First-principles data

formula, symmetry, case, functional, volume [Å^3/atom], experiment
Cu3TeS3F, R3m, -, sX-LDA, 18.7, -
cubic Mg2Sc6O, "Fm-3m, No. 225", "biaxial ε_∥ = -3.6%, (001) plane", PBEsol, 19.4, -
cubic Ru, "Pm-3n, No. 223", -, PBEsol, 13.7, Ru (P63/mmc): volume = 13.57 Å³/atom (diffraction)
rhombohedral KMg4As3, "R-3m, No. 166", -, MACE-MPA-0 (machine-learned potential), 25.8, -
Ag2ZnBr2I2, P1, -, PBEsol, 31.2, -
cubic Ti2MoRh, "Pm-3m, No. 221", -, r2SCAN, 15.1, -
rhombohedral Pb4ZnS2Se3, "R-3m, No. 166", -, optB88-vdW, 27.4, -
trigonal TiPt2S3Se3, "P3m1, No. 156", -, SCAN+rVV10, 20.4, -
orthorhombic MgCd7SeTe7, "Pmm2, No. 25", -, PBEsol, 33.3, -
monoclinic Ni3AuZn, "C2/c, No. 15", -, r2SCAN, 12.3, -
As2SO5, Cm, at 5 GPa, MACE-MPA-0 (machine-learned potential), 13.4, -
trigonal Hf3Zr2VN6, "P3m1, No. 156", "biaxial ε_∥ = +1%, (0001) plane", HSE06, 11.3, -
tetragonal V5Cu, "P4/mmm, No. 123", -, PBEsol, 12.8, -
beta-BaB2O4, -, uniaxial strain ε = +1% along [0001], PBEsol, 13.7, "unstrained BaB2O4 (R3c): volume = 13.73 Å³/atom (293 K, diffraction)"
monoclinic Nb2CoNiSi4, "Pm, No. 6", -, r2SCAN, 13.1, -
body-centered cubic Pd, -, -, PET-OMat-S (machine-learned potential), 15.4, Pd (Fm-3m): volume = 14.71 Å³/atom (diffraction)